{"formula": "magnesium telluride (MgTe)", "sg": "#216", "experiment": "MgTe (P63mc): volume 33.00 Å³/atom (diffraction)", "xc": "r2SCAN meta-GGA", "average volume per atom [Å^3/atom]": 34}
{"formula": "NiGeO3", "sg": "R-3", "xc": "r2SCAN+U", "theoretical direct band gap [eV]": 3.80, "theoretical E_gap with SO coupling [eV]": 3.70}